TcSrO3 (space group No. 74), neutral H(i), periodic cell with 30 atoms / r2SCAN / N(E) within ~0.4 eV of E_F: 0.575 states/eV per atom
γ-Rh2SrAs2, (101)-oriented surface, 11.4 Å thick film / HISS / calculated VBM–CBM gap: 0.00 eV
Li4UO5 (space group I4/m), (110) surface, 14.2 Å film / HSE06 / calculated direct band gap: 4.104 eV
AuLa2Ge (space group No. 123), (110)-oriented surface, 10.3 Å thick film / r2SCAN / work function: 3.34 eV
CuRbO2 (space group No. 63), (100)-oriented surface, 9.7 Å thick film / r2SCAN / valence band maximum below the vacuum level: 3.56 eV
Al3Ga2N5 (space group No. 44), Cd(Al) (site 2 of 2), 1 out of 15 / optB86b-vdW / calculated widest band gap in the vicinity of the Fermi level: 2.518 eV / calculated gap between the highest occupied and lowest unoccupied levels: 0.000 eV [experiment: Al0.6Ga0.4N (alloy, wurtzite, P63mc): band gap = 4.72 eV (film, 295 K, optical transmission)]
AlPtCa, (100)-oriented film, thickness t ≈ 7 Å / HSE06 / work function: 4.22 eV
Pd8Pt (space group No. 139), (001)-oriented surface, 5.8 Å thick film / HSE06 (remark: doubtful) / N(E) within ~0.2 eV of E_F: 1.129 states/eV per atom
RhCa3Sr (space group No. 2), neutral V(Ca) (10-fold site), periodic cell with 30 atoms / r2SCAN / N(E) within ~0.4 eV of E_F: 0.659 states/eV per atom
PtSn2S6 (space group No. 12) / HSE06+D3 / effective mass of electrons: 0.45 mₑ
Au2ScMgSi2 (space group No. 38), Sn(Si), 1 out of 8 / r2SCAN / N(E) within ~0.4 eV of E_F: 0.296 states/eV per atom
ZnRhSr (space group No. 62), (110)-oriented surface, 7.7 Å thick film / r2SCAN+D3(BJ)-ATM / work function: 2.87 eV
Ba5V5O14 (space group P-3m1) / optB88-vdW / N(E) within ~0.4 eV of E_F: 0.398 states/eV per atom / spin polarization ratio near the Fermi energy: 42.11 % / maximum atom-resolved spin moment: 1.759 μB
Bi2Ba5OTe (space group No. 123), I(Te), 1 out of 4 / HSE06 / calculated widest band gap in the vicinity of the Fermi level: 0.887 eV / calculated gap between the highest occupied and lowest unoccupied levels: 0.000 eV
ZnAg2La3 (space group No. 123) / HSE06 / N(E) within ~0.2 eV of E_F: 0.604 states/eV per atom
BaSr3Cu2O6 (space group C2) / r2SCAN / formation energy per atom: -2.29 eV atom⁻¹
diiron trioxide (Fe2O3) (space group No. 167), Ti(Fe), 1 out of 16 / PBEsol / spin polarization ratio near the Fermi energy: -74.61 % / net spin magnetic moment per cell: 14 μB / maximum atom-resolved spin moment: 0.972 μB
K4Mg4As2BiSb (space group I4mm) / r2SCAN / effective mass of electrons: 0.17 mₑ
Au3Co2Hf3 (space group No. 189) / HSE06 / N(E) within ~0.4 eV of E_F: 0.440 states/eV per atom
MoNbGe4 (space group No. 12) / HSE03 / calculated VBM–CBM gap: 0.00 eV
AlGa3P3Sb (space group No. 25), neutral Al(Sb), 32-atom simulation cell, with respect to the elemental phases / HSE06 (remark: doubtful: it includes the strain energy of another functional's geometry) / ΔE_f: 1.53 eV
Be4B (space group P4/nmm), Zn substituting for Be (11-fold site), 12.5% Zn / WC / N(E) within ~0.4 eV of E_F: 0.104 states/eV per atom
trizirconium tetranitride (Zr3N4) (space group No. 166), (11-20)-oriented surface, 3.4 Å thick film / r2SCAN / CBM depth below vacuum: 2.80 eV
theta-aluminum(III) oxide, Mo(Al) (6-fold site), 1 out of 12 / r2SCAN+rVV10 (remark: doubtful: differences from other cells or methods may come from unequal k-meshes, smearings or other settings) / maximum atom-resolved spin moment: 1.907 μB